Tl2SnF6 (space group P-3m1, trigonal), gap: HSE06 / the Bethe-Salpeter equation (on r²SCAN's bands, from HSE06's gap) / excitation energy of the lowest bright exciton (using the HSE06 band gap) 4.70 eV
TiMn2 Laves phase / PBE / atomic volume 12.6 Å3/atom; vs measured: volume = 13.27 Å³/atom (diffraction)